DFT results

NaCd2AlSe3S [Cm, monoclinic] by r2SCAN (remark: without LO-TO splitting) -> highest-frequency Γ mode without LO–TO splitting 423 cm-1
Ga2Si2O7 [C2/m, monoclinic] by r2SCAN (remark: without LO-TO splitting) -> highest-frequency Γ mode without LO–TO splitting 1235 cm-1
SrPb3S4 [R-3m, rhombohedral] by LDA -> enthalpy of formation -1.19 eV atom⁻¹
Ag2ZnSiS4 [I-4], -0.8% uniaxial strain along [110] by PBEsol -> mean atomic volume 20.1 Å³ per atom
InGaN2 [P3m1, trigonal], -1% uniaxial strain along [0001] by PET-OMAD-S (machine-learned potential) -> mean atomic volume 13.4 Å³ per atom
Cd3MgSe2Te2 [P3m1, trigonal] by PET-OMat-S (machine-learned potential) -> enthalpy of formation -0.64 eV atom⁻¹
KAl2F7 [Cmmm, orthorhombic] by PBEsol -> theoretical direct band gap 6.449 eV
TiRhZn [C2/c] by PET-OMat-S (machine-learned potential) (remark: without LO-TO splitting) -> highest-frequency Γ mode without LO–TO splitting 267 cm-1
HgInPTe [R3m, rhombohedral], -1.5% biaxial strain in the (10-10) plane by LDA -> theoretical band gap E_g 0.00 eV
V2TaNbC4 [P2/m] by PET-OMat-S (machine-learned potential) -> frequency of the lowest Γ-point optical mode (negative values denote imaginary frequencies) 70.84 cm-1
CoPdNi2N [P4/mmm] by RPA@PBEsol (remark: doubtful: it includes the strain energy of another functional's geometry) -> enthalpy of formation 0.01 eV atom⁻¹
Pd3Ni3Ge2Si [P-62m, hexagonal] by PBEsol+DMFT -> theoretical band gap E_g 0.00 eV
ScSiSe3 [R-3] by r²SCANh -> theoretical band gap E_g 2.06 eV
InAl3AsSb3 [R3m, rhombohedral] by HSE06 -> frequency of the lowest Γ-point optical mode (negative values denote imaginary frequencies) 59.10 cm-1
HfTi2In [Pmmm, orthorhombic] by AM05 -> electronic density of states near the Fermi level (within about 0.2 eV) 1.320 states/eV per atom, average Fermi velocity 2.212 10⁵ m/s
Mg2ZnC3N6 [C2/m], at 16 GPa by PBEsol (remark: without LO-TO splitting) -> highest-frequency Γ mode without LO–TO splitting 2185 cm-1
InGeSbS [P3m1] by rev-vdW-DF2 -> compression modulus 29 GPa
Hf2V3Co [R-3m], +2% uniaxial strain along [11-20] by SevenNet-0 (machine-learned potential) -> mean atomic volume 15.8 Å³ per atom
BaZnIn3 [I-4m2, tetragonal] by PBEsol -> mean atomic volume 27.0 Å³ per atom
Heusler ScPd2Sn [Fm-3m] by r2SCAN -> dimensionless electron–phonon coupling λ_el-ph 0.762, 300 K electron mean free path 3.697 nm [expt.: electron–phonon coupling constant = 0.52 (polycrystal, by McMillan's formula, inverted McMillan formula from Tc and the Debye temperature)]
Sr4Cu2N [I4/mmm] by PBEsol -> frequency of the lowest Γ-point optical mode (negative values denote imaginary frequencies) 45.52 cm-1
Sc3CuAl3Ge2 [P-62m, hexagonal] by PBEsol (remark: doubtful) -> electronic density of states near the Fermi level (within about 0.2 eV) 0.538 states/eV per atom
TeO2 [Pmc21] by rVV10 -> mean atomic volume 15.9 Å³ per atom [expt.: TeO2 (P41212): volume = 14.70 Å³/atom (diffraction)]
PbZn3Te4 [R3m, rhombohedral] by r²SCAN+rVV10 -> theoretical band gap E_g 0.75 eV